DFT results

At the DFT (PBEsol) level, HfZnGa (P-62m) shows an average volume per atom of 16.4 Å³/atom.

According to DFT (PBE), α-GeTe (R3m) has an average volume per atom of 27.8 Å³/atom. As measured, GeTe (Fm-3m) has a volume of 27.27 Å³/atom (diffraction).